First-principles data

compound & symmetry & case & functional & remark & result & experimental value \\
\hline
CdZnS2 & P-4m2 & - & G0W0 with the Wannier-Mott model (from r2SCAN) & with the binding by the Wannier-Mott model & computed optical bandgap at the G0W0/BSE level 2.78 eV; lowest G₀W₀-BSE excitation energy at Q = 0 2.78 eV & - \\
Sn$_{3}$Ga$_{4}$O$_{12}$ & P$\bar{1}$, no. 2 & - & HSE06 & - & computed minimum direct band gap 3.51 eV & - \\
Pb$_{3}$GeO$_{5}$ & P2$_{1}$, no. 4 & (101) face & r²SCAN & - & VBM depth below vacuum 5.52 eV & - \\
AuCoSe$_{4}$ & P2/m, no. 10 & - & r²SCAN & - & V/N 21.3 Å3/atom & - \\
Y3NiGaS7 & P63 & - & HSE06 & - & computed band gap E$_{g}$ 2.87 eV & - \\
Nb$_{2}$TiC$_{2}$ & C2/c, no. 15 & - & r²SCAN & - & shear modulus of elasticity 100 GPa; Young's modulus 258 GPa & - \\
RhCu8 & I4/mmm & - & r2SCAN, quasi-harmonic to first order & - & r2SCAN Grüneisen parameter γ at room temperature 2.09; r2SCAN thermal pressure coefficient at room temperature 6.99 MPa/K & - \\
RhNi$_{2}$Y$_{6}$ & Immm, no. 71 & (110) face, without spin polarization & r²SCAN & - & surface formation energy 1.18 J/m2 & - \\
Sn$_{2}$Ga$_{2}$Co$_{3}$ & Immm, no. 71 & - & r²SCAN & - & maximum local magnetic moment 0.90 μB; J$_{s}$ 0.18 T; unsigned degree of spin polarisation at E$_{F}$ 3 %; energy of the lowest non-ferromagnetic order relative to the ferromagnetic state 14 meV per magnetic atom & - \\
NiAg$_{2}$O$_{2}$ & C2/m, no. 12 & - & r²SCAN & the magnetic order is undecided & maximum local magnetic moment 0.88 μB; J$_{s}$ 0.00 T; unsigned degree of spin polarisation at E$_{F}$ 0.00 %; energy of the lowest non-ferromagnetic order relative to the ferromagnetic state 0.0 meV per magnetic atom & - \\
Ga$_{4}$Ba$_{3}$ & Immm, no. 71 & - & the RPA on formation and cohesion (on r2SCAN's orbitals) & - & E$_{coh}$ (RPA) 2.78 eV per atom; formation energy in the random phase approximation -0.455 eV per atom & - \\
W$_{2}$ZnCuO$_{8}$ & P$\bar{1}$, no. 2 & - & r2SCAN+U & - & V/N 11.0 Å3/atom & - \\
AlCuGeSe$_{4}$ & I$\bar{4}$, no. 82 & - & HSE06, with r2SCAN's spin-orbit correction & - & computed cell absorber E$_{g}$ 1.95 eV & AlCuGeSe4 (tetragonal): band gap 2.25 eV \\
GeAs2Te4 & R-3m & - & r²SCAN & - & bulk modulus B$_{0}$ 27 GPa & - \\
L10 FeNi & P4/mmm & - & r²SCAN & - & V/N 11.2 Å3/atom & volume 11.49 Å³/atom (diffraction) \\
InRbTe$_{2}$ & I4/mcm, no. 140 & - & the RPA on the bulk modulus (on r2SCAN's orbitals) & - & bulk modulus K calculated within the RPA 20 GPa & - \\
Rh$_{4}$YSr & F$\bar{4}$3m, no. 216 & - & r²SCAN & - & shear modulus of elasticity 52 GPa; Young's modulus 140 GPa & - \\
Ga$_{4}$Sr$_{3}$O$_{9}$ & P$\bar{1}$, no. 2 & - & r²SCAN & - & mass per unit volume 4.70 g/cm³; energy relative to competing phases -9 meV atom⁻¹; cohesive energy 5.19 eV per atom & - \\
V$_{3}$AlO$_{9}$ & C2/c, no. 15 & - & HSE06 & - & net spin moment 0.00 μ_B/atom & - \\
MgCN$_{2}$ & I$\bar{4}$2d, no. 122 & - & r²SCAN & - & optical dielectric constant calculated with r2SCAN 2.74 & - \\
CuY & Cmcm, no. 63 & (010) face & r²SCAN & - & work function φ 3.02 eV & - \\
Pr$_{2}$SiP & Cmcm, no. 63 & - & r²SCAN & - & V/N 26.1 Å3/atom & - \\
Sr$_{2}$SiO$_{3}$Cl$_{2}$ & I4/m, no. 87 & - & diffusion Monte Carlo on cohesion (with LDA's fixed nodes) & - & cohesive energy E$_{coh}$ from diffusion quantum Monte Carlo 5.49 eV per atom & - \\
τ-MnAl & P4/mmm & - & r²SCAN & - & net spin moment 0.00 μ_B/atom & - \\